| Compound | Symmetry | System | Functional | Remark | Result | measured |
|---|---|---|---|---|---|---|
| Y3Si | Pnma, orthorhombic | - | r²SCAN | - | % change in a per 1% change in cell volume 0.21; relative change in lattice constant b (%) for a volume expansion of 1% 0.38; relative change in cell parameter c (%) for a relative volume change of 1% 0.41 | - |
| InCrSe3 | Pnma, orthorhombic | - | r2SCAN+rVV10 and PBEsol+U | - | high-frequency dielectric constant ε_∞ 9.02; ionic dielectric constant 2.68; index of refraction 3.00; birefringence δ 0.353; below-gap reflectance 0.250; high-frequency polarizability α_∞ 22.5 Å³ per formula unit | - |
| warwickite MgScO(BO3) | - | 300 K | r²SCAN | - | 50% quantile of the κ_L-weighted phonon frequency distribution for a 100 nm grain size 143 1/cm; 90% quantile of the κ_L-weighted phonon frequency distribution for a 100 nm grain size 310 1/cm | - |
| β-FeP4 | - | - | r²SCAN | - | r.m.s. amplitude of vibration of iron parallel to the a axis at 298 K 0.051 Å; r.m.s. amplitude of vibration of iron parallel to the b axis at 298 K 0.049 Å; √⟨u_c²⟩ of Fe at 298 K 0.052 Å; r.m.s. amplitude of vibration of phosphorus parallel to the a axis at 298 K 0.057 Å; r.m.s. amplitude of vibration of phosphorus parallel to the b axis at 298 K 0.059 Å; √⟨u_c²⟩ of P at 298 K 0.061 Å | - |
| Tl2SnO3 | Pnma, orthorhombic | 300 K | r²SCAN | - | a-axis κ_ph within one 100 nm crystallite 0.64 W m-1 K-1; lattice thermal conductivity along the b axis within a single 100 nm grain 3.0 W m-1 K-1; single-grain lattice thermal conductivity κ_l (c axis, 100 nm grain) 0.40 W m-1 K-1 | - |
| BaMn2As2 | I4/mmm, tetragonal | 600 K | r²SCAN | - | lattice thermal conductivity κ_L 1.8 W m-1 K-1; κ_lat without phonon-isotope scattering 1.8 W m-1 K-1; lattice thermal conductivity at a crystallite size of 100 nm 1.5 W m-1 K-1; lattice component of thermal diffusivity 1.0 mm²/s; isochoric heat capacity per unit volume 1.75 MJ/(m³ K); mode-heat-capacity-weighted average anharmonic linewidth as a percentage of frequency 2.8 | - |
| InGeTe3 | P-31m, trigonal | 600 K | r2SCAN+rVV10 | - | a-axis κ_ph within one 100 nm crystallite 0.94 W m-1 K-1; lattice thermal conductivity along the b axis within a single 100 nm grain 0.94 W m-1 K-1; single-grain lattice thermal conductivity κ_l (c axis, 100 nm grain) 0.28 W m-1 K-1 | - |
| MnVO4 | Imma, orthorhombic | 600 K | r2SCAN+U | - | percentage ratio of third-order to harmonic forces under classical thermal sampling 20; percentage contribution of four-phonon processes to the scattering of heat-carrying phonons 16; wave-like tunneling share of κ_L in percent 12 | - |
| NaLi2AsO4 | Pmn21, orthorhombic | - | r²SCAN | - | formation enthalpy -2.0 eV atom⁻¹ | - |
| SrBi2O6 | P-31m | electrons | r2SCAN + SOC | - | 600 K Seebeck coefficient when doped to 1e+18 carriers per cubic centimeter -476 μV/K; 600 K Seebeck coefficient when doped to 1e+19 carriers per cubic centimeter -281 μV/K; 600 K Seebeck coefficient when doped to 1e+20 carriers per cubic centimeter -114 μV/K | - |
| TiP-type HfP | P63/mmc | holes | r2SCAN + SOC | The undoped crystal's own electrons and holes change the coefficient by 10 μV/K or more up to 10²¹ per cm³ at 300 K, up to 10²¹ at 600 K and up to 10²¹ at 900 K, and the second set's often at heavier doping and lower temperature too. Those values, of which some even have their sign reversed, hang on the overlap, and on giving electrons and holes the same relaxation time. r2SCAN can close a real gap | 900 K Seebeck coefficient when doped to 1e+18 carriers per cubic centimeter -27 μV/K; 900 K Seebeck coefficient when doped to 1e+19 carriers per cubic centimeter -27 μV/K; 900 K Seebeck coefficient when doped to 1e+20 carriers per cubic centimeter -26 μV/K; 900 K Seebeck coefficient when doped to 1e+21 carriers per cubic centimeter -12 μV/K | - |
| AgMgInF6 | P42nm | - | r²SCAN | - | refractive index n_⊥ for polarisation normal to c 1.520; n (E ∥ c) 1.550 | - |
| Na2LiIrO4 | P2/m, monoclinic | - | r²SCAN | - | Na-projected mean phonon frequency 227 1/cm; Li-projected mean phonon frequency 327 1/cm; Ir-projected mean phonon frequency 194 1/cm; O-projected mean phonon frequency 446 1/cm | - |
| GdBiO3 | Cm | - | r2SCAN and HSE06 | - | longitudinal e_max 1.55 C/m²; effective d_33 along the optimum direction 23.0 pC/N; maximum shear piezoelectric coefficient d 37.1 pC/N; unsigned hydrostatic piezo coefficient d_h 7.4 pC/N; maximum longitudinal piezoelectric voltage coefficient 125 mV m/N; highest electromechanical coupling constant K² (thickness mode) 12.4 % | - |
| BaY2MnS5 | I4/mcm, tetragonal | 300 K | r²SCAN | - | 50% quantile of the κ_L-weighted phonon frequency distribution for a 100 nm grain size 49 1/cm; 90% quantile of the κ_L-weighted phonon frequency distribution for a 100 nm grain size 176 1/cm | - |
| BiZn2ScO6 | R3, rhombohedral | - | r²SCAN | - | frequency of the highest polar LO mode 653 1/cm | - |
| SiS2-type BeBr2 | - | 300 K | r2SCAN+rVV10 | - | percentage ratio of third-order to harmonic forces under classical thermal sampling 20; percentage contribution of four-phonon processes to the scattering of heat-carrying phonons 22; wave-like tunneling share of κ_L in percent 4 | - |
| Ba5Er2Al2ZrO13 | P63/mmc | - | r²SCAN | - | K_0 114 GPa | - |
| Li2CdSnS4 | Pmn21, orthorhombic | - | HSE | - | high-frequency dielectric constant ε_∞ 4.42; index of refraction 2.10; birefringence δ 0.090; below-gap reflectance 0.126; high-frequency polarizability α_∞ 23.2 Å³ per formula unit | - |
| Na2Ni3(PO4)2(OH)2 | C2/m | - | r2SCAN+U | - | r.m.s. amplitude of vibration of hydrogen parallel to the a axis at 298 K 0.107 Å; r.m.s. amplitude of vibration of hydrogen parallel to the b axis at 298 K 0.162 Å; √⟨u_c²⟩ of H at 298 K 0.150 Å; r.m.s. amplitude of vibration of phosphorus parallel to the a axis at 298 K 0.067 Å; r.m.s. amplitude of vibration of phosphorus parallel to the b axis at 298 K 0.073 Å; √⟨u_c²⟩ of P at 298 K 0.068 Å | - |
| Sc4Zr3O12 | P-1, triclinic | - | r²SCAN | - | Sc RMS displacement per axis at 298 K 0.071 Å; Zr RMS displacement per axis at 298 K 0.063 Å; O RMS displacement per axis at 298 K 0.080 Å | - |
| Sb2O2(SO4) | P21212, orthorhombic | - | r2SCAN+rVV10 | - | constant-volume specific heat capacity at 298 K 0.424 J/g·K | - |
| zinc blende BeSe | F-43m, cubic | - | r²SCAN | without LO-TO splitting | maximum zone-center phonon frequency (no LO-TO splitting) 496 1/cm | BeSe (F-43m): highest zone-centre phonon 501 cm⁻¹ (film, Raman scattering) |
| TlCaCo2Cl8 | P-1 | - | r2SCAN+U+rVV10 | - | total magnetic moment per atom 0.0 μ_B/atom | - |